DFT results

When monoclinic C3 Ca2 [C2/m, No. 12] is calculated with r²SCAN+rVV10, the volume is 14.4 Å³ per atom. We ran PET-OMat-S (machine-learned potential) on tetragonal Au1 Br4 Cs5 [I4/mmm, No. 139] and found that its volume is 50.7 Å³ per atom. We ran r²SCAN50 on CGe2Si5 [I-42m] and found that its volume is 17.2 Å³ per atom. We ran SevenNet-l3i5+D3(BJ) (machine-learned potential) on orthorhombic Bi₂SiO₅ (bismuth metasilicate) [Cmc2₁, No. 36] and found that its volume is 13.9 Å³ per atom. Experiment gives unstrained NiSi (Pnma) a volume of 12.15 Å³/atom (diffraction). We ran HSEsol on B20 nickel monosilicide [P2₁3, No. 198] (-3% isotropic strain within the (001) plane) and found that its volume is 10.7 Å³ per atom. We ran DFT-PBEsol on tetragonal I1 La3 O4 [P4/mmm, No. 123] and found that its volume is 20.3 Å³ per atom. When rhombohedral ordered SnSi₁.₅Ge₀.₅C₂ [R3m, No. 160] (under an applied pressure of 1.5 GPa) is calculated with r²SCAN+SOC, the volume is 14.3 Å³ per atom. When monoclinic ordered GaAs₀.₂Sb₀.₈ [Cm, No. 8] is calculated with DFT-PBEsol, the volume is 27.3 Å³ per atom.